compound  symmetry  case  method  remark  volume per atom [A^3/atom]  experimental value
Fe2 Mn1 Ni8  C2/m  +1.2% [100] uniaxial strain  PBEsol  -  10.8  -
Se4 W3  R-3  -  r²SCAN  -  22.1  -
fcc Rh  -  -1.2% [111] uniaxial strain  revTPSS  -  13.4  unstrained Rh (Fm-3m): volume = 13.75 Å³/atom (diffraction)
CaTiH6  R-3  -  PBEsol  -  10.1  -
Au3 Ba1 Cu2  P6/mmm  -  HSEsol  doubtful: it relaxed to a cell whose proportions differ from the given one's by over 8%  19.3  -
Sr3Ge2O7  I4/mmm  -  rigid-ion Morse (force field)  -  12.4  -
A15 Nb3Al  Pm-3n  -0.5% [001] uniaxial strain  PBEsol  -  17.0  -
Co5 Mo1 Ru1 W1  P1  -  PBEsol  -  11.6  -
Zr4N4AtI3  Fmm2  -  r²SCAN+D3(BJ)  -  24.5  -
L12 FePt3  Pm-3m  -  MACE-MPA-0 (machine-learned potential)  not the ground state  15.0  volume = 14.42 Å³/atom (diffraction)
Hf5 Zn1  P4/mmm  -  WC  -  20.2  -
Na5HF4  C2/m  -  r²SCAN  -  12.2  -
Ni3 P2  P-4m2  +2% [100] uniaxial strain  SevenNet-l3i5 (machine-learned potential)  -  12.3  -
Ge2 S1 Sn2 Te3  P4/mmm  -  r²SCAN  -  27.8  -
Cd1 Hg4 Se1 Te4  Imm2  -  r²SCAN+rVV10  -  33.4  -
Fe7 Ni2  P-3m1  +2.4% (0001) biaxial strain  r²SCAN  -  12.0  -
AuCu3-type YSn3  Pm-3m  -  HSE06  -  25.8  -
Ba1 La1 Pt1  P4/nmm  -  PBEsol  -  32.7  -
Co1 Si2 Ta2  P4/mbm  -  optB88-vdW  -  14.3  -
Mn2V2Se3S3  Pm  -  MACE-MPA-0 (machine-learned potential)  -  18.2  -
Fe5BGe2  I4/mcm  -  PET-OMat-S (machine-learned potential)  -  11.3  -
Cu2 Ga4 V1 Zr1  P4mm  -3% [100] uniaxial strain  PBEsol  -  14.7  -
MgSiO3 ilmenite  -  -3% (11-20) biaxial strain  PET-OMAD-S+D3(BJ) (machine-learned potential)  -  8.3  unstrained MgSiO3 (R-3): volume = 8.75 Å³/atom (diffraction)
Au3 O4 P1  I-42m  -  r²SCAN  -  14.7  -
Al1 F6 Na3  I4/mmm  -  r²SCAN  -  14.1  Al1 F6 Na3 (P21/c): volume = 11.79 Å³/atom (295 K, diffraction)
Mg2 Pd1 Sr1  Cmcm  -  r²SCAN  -  25.4  -
Hg3 Mg1 S2 Se2  R3m  -1% (0001) biaxial strain  MACE-MPA-0 (machine-learned potential)  -  27.7  -
Co7 Fe1  Fm-3m  +2% (001) biaxial strain  CHGNet 0.3.0 (machine-learned potential)  -  11.0  -
CH4N2O  P21212  at 0.5 GPa  rVV10  -  8.0  -
Co3PtCu  R3m  -  SevenNet-0 (machine-learned potential)  -  12.3  -
C10H4F2O2Te  Pnma  -  r²SCAN+D3(BJ)  -  12.2  -
Br2 Cs1 Cu1 I1  I4/mmm  -  r²SCAN  -  34.1  -